Calculated properties

## WSnO5 in Pmn2_1, No. 31, uniaxial strain ∥ [100]: -1.5%
DFT (PBE) results
calculated VBM–CBM gap: 0.99 eV

## SnGa8GeO16 in P-1, No. 2, under biaxial strain of -3% in the (010) plane
PBEsol+D3 results
calculated VBM–CBM gap: 2.39 eV

## 2H-CuYO2, 12 GPa
hybrid DFT (HSE06) results
calculated VBM–CBM gap: 4.07 eV
experimental value: CuYO2 (phase not stated) at ambient pressure: optical gap = 3.5 eV

## Pt2Sn2S7Se in Cm, No. 8, uniaxial strain ∥ [100]: +3%
r2SCAN+rVV10 results
calculated VBM–CBM gap: 1.32 eV

## ScCu3Se3 in R-3, +3% biaxial strain in the (0001) plane
DFT (LDA) results
calculated VBM–CBM gap: 0.85 eV

## AlGaInN3 in Cm, No. 8, under biaxial strain of -1.5% in the (001) plane
DFT (PBEsol) results
calculated VBM–CBM gap: 1.18 eV

## ilmenite-type NiMnO3
hybrid DFT (HSE06) results
remark: not the ground state
calculated VBM–CBM gap: 2.52 eV
experimental value: NiMnO3 (rhombohedral, R-3): band gap = 2.2 eV (nanostructure, UV-visible absorption)

## NaCsH2O2 in Pm, No. 6
GW (G0W0 from PBE) results
calculated VBM–CBM gap: 4.99 eV

## NbTaK2O6 in R3m, No. 160, 4 GPa
DFT (PBE) results
calculated VBM–CBM gap: 2.12 eV
experimental value: KTa0.5Nb0.5O3 (alloy) at ambient pressure: band gap = 3.6 eV

## Mg2CdZnTe4 in P3m1, P3m1 order with 20% unlike pairs
HSE06+D3(BJ) results
calculated VBM–CBM gap: 2.05 eV

## Bi2O2Te in R3m, at 4 GPa
HSE06@PBE results
calculated VBM–CBM gap: 0.59 eV

## γ-VLi3O4
hybrid DFT (HSE06) results
calculated VBM–CBM gap: 5.59 eV
experimental value: VLi3O4 (Pmn21): optical gap = 3.87 eV (single crystal, UV-visible transmission edge)